Simulation summary

SrMoO₃ (strontium molybdenum trioxide) (Imma); LDA; electronic DOS in a window of about ±0.4 eV centered on the Fermi energy: 0.366 states/eV per atom
Sc₂Cu₂In(101) (P4/mbm), t_film = 12.3 Å; AM05 (remark: doubtful: it includes the strain energy of another functional's geometry); specific surface energy: 1.70 J m-2
Al6P5Sb (C2), (100) surface, 11.8 Å film; PBEsol; specific surface energy: 0.96 J m-2
Gd₂V₂O₇ (P1̄), neutral gadolinium vacancy (Vac_Gd) (site 2 of 2), 44-atom simulation cell; PBEsol (remark: not the ground state); average displacement of first-nearest-neighbor atoms away from the defect site: 0.214 Å; largest host-atom relaxation distance: 0.621 Å
β-beryllium monoxide, bromine-on-oxygen substitution (Br_O), substituted fraction x = 1/32; HSE06; calculated max. energy gap near E_F: 8.077 eV; calculated ε(lowest unoccupied) − ε(highest occupied): 0.000 eV; vs lab value: undoped BeO (wurtzite, P63mc): band gap 10.6 eV
Ba₂AgSbO₆(100) (I4/m), t_film = 11.2 Å; MS0 (remark: doubtful: it includes the strain energy of another functional's geometry); specific surface energy: 0.96 J m-2
NaAg₃ZrSe₄ (P4̄3m); MACE-MPA-0 (machine-learned potential); polycrystalline longitudinal elastic wave velocity v_l: 2.947 km/s; speed of sound (shear waves, polycrystal): 1.380 km/s; θ_D^el: 151.2 K
Ge2Te (P21/m); HSE12s+SOC; calculated band gap: 0.00 eV
Zr₃TaS₈ (R3̄m); HSE06+D3(BJ); electronic DOS in a window of about ±0.4 eV centered on the Fermi energy: 0.255 states/eV per atom
Pt7Sn (Fm-3m), Sb substituting for Sn, 1 in 4; r²SCAN+SOC; electronic DOS in a window of about ±0.4 eV centered on the Fermi energy: 0.898 states/eV per atom
Ti₂CrCo (Fm3̄m), niobium-on-titanium substitution (Nb_Ti), substituted fraction x = 1/16; OFR2; electronic DOS in a window of about ±0.4 eV centered on the Fermi energy: 0.947 states/eV per atom; spin polarization P close to the Fermi level: -44.30 %; total spin moment per cell: 5.033 Bohr magnetons; maximum atom-resolved spin moment: 1.426 Bohr magnetons
spinel tritin tetranitride; HSE06; CBM effective mass: 0.14 m_0
La₂Ni₂GeSi (P6̄m2), platinum-on-nickel substitution (Pt_Ni) (next to 3 Ge), substituted fraction x = 1/8; PBEsol+DMFT; max. long-lived d moment (PM state): 0.098 Bohr magnetons; maximum instantaneous local moment of a d shell: 1.017 Bohr magnetons
Tl₂Se₅(110) (C2/m), t_film = 12.3 Å; PBEsol (remark: doubtful: this method may have relaxed the cell to another structure than the given one); EA: 3.89 eV
MnCr₂O₈, neutral manganese-on-chromium antisite defect (Mn_Cr) in a sheet, 33-atom simulation cell; SCAN+rVV10 (remark: doubtful: the run may have ended in a false, metastable or unconverged electronic or spin state); work function Φ: 7.81 eV
Zr₇TaC₄N₄ (Pm); TM; electronic DOS in a window of about ±0.4 eV centered on the Fermi energy: 0.318 states/eV per atom